DFT results

Ga2Sn2S5 (Pna21)
functional: DFT (PBEsol)
lattice constant a: 12.337 Å
lattice constant b: 6.198 Å
lattice constant c: 10.777 Å
experimental value: a = 12.41, b = 6.22, c = 10.88 Å (diffraction, on the paper's own axes)

L12 Zr3Al
functional: OFR2
lattice constant a: 4.361 Å
experimental value: a = 4.372 Å (Cu3Au type)

6H-Ba3ZnSb2O9
functional: DFT (PBE)
lattice constant a: 5.922 Å
lattice constant c: 14.690 Å
experimental value: a = 5.854, c = 14.45 Å (diffraction)

MnSn2 (I4/mcm)
functional: DFT (r2SCAN)
lattice constant a: 6.733 Å
lattice constant c: 5.577 Å
experimental value: a = 6.66 Å (tI12)

rhombohedral SbI3 (R-3, No. 148)
functional: MS2
lattice constant a: 7.541 Å
lattice constant c: 21.697 Å
experimental value: a = 7.505, c = 20.966 Å (rhombohedral, 300 K, hexagonal setting, synchrotron powder XRD)

skutterudite EuOs4Sb12
functional: revPBE+D3
lattice constant a: 9.274 Å
experimental value: a = 9.319 Å (filled skutterudite)

2H-WSe2
functional: DFT (r2SCAN)
lattice constant a: 3.318 Å
lattice constant c: 13.751 Å
experimental value: a = 3.28, c = 12.98 Å (hexagonal)

sulvanite Cu3NbSe4
functional: revPBE+D3
lattice constant a: 5.506 Å
experimental value: a = 5.654 Å (powder)

Co2Al5 (P63/mmc)
functional: hybrid DFT (HSE06)
lattice constant a: 7.586 Å
lattice constant c: 7.519 Å
experimental value: a = 7.671, c = 7.62 Å (hexagonal)

Zn2MoO4(SeO3) (P2_1, No. 4)
functional: HSE06+D3
remark: D3 may have made this false
lattice constant a: 5.122 Å
lattice constant b: 8.246 Å
lattice constant c: 7.186 Å
cell angle β: 99.02 degrees

L12 Fe3Pt (Pm-3m, No. 221)
functional: optB88-vdW
lattice constant a: 3.731 Å
experimental value: a = 3.75 Å (L12 cubic, 300 K)

Ag7AsS6 (P2_13, No. 198)
functional: vdW-DF-cx
lattice constant a: 10.368 Å
experimental value: a = 10.475 Å (diffraction)

alpha-Sr3(PO4)2 (R-3m, No. 166)
functional: rev-vdW-DF2
lattice constant a: 5.395 Å
lattice constant c: 19.834 Å
experimental value: a = 5.388, c = 19.786 Å (palmierite)

HgCl (I4/mmm)
functional: hybrid DFT (HSE06)
lattice constant a: 4.724 Å
lattice constant c: 11.021 Å
experimental value: a = 4.459, c = 11 Å (tetragonal)

B2 IrAl (Pm-3m)
functional: vdW-DF2
lattice constant a: 3.075 Å
experimental value: a = 2.987 Å

orthorhombic SiP (Cmc21)
functional: BEEF-vdW
lattice constant a: 3.533 Å
lattice constant b: 20.599 Å
lattice constant c: 14.762 Å
experimental value: a = 3.526, b = 20.563, c = 13.666 Å (single crystal, 293 K, single-crystal X-ray diffraction, on the paper's own axes)